orthorhombic Li2Si3O7 in Pbcm, orthorhombic, +1.6% uniaxial strain along [100]; PET-OMat-S (machine-learned potential); average volume per atom 12.4 Å3/atom [expt.: unstrained Li2Si3O7 (Pbcm): volume 11.95 Å³/atom (298 K, diffraction)]
monoclinic C10H2Cl2O2S2 in P2_1/c, monoclinic, at 2 GPa; rVV10; average volume per atom 12.5 Å3/atom [expt.: C10H2Cl2O2S2 (P21/c) at ambient pressure: volume 14.55 Å³/atom (100 K, diffraction)]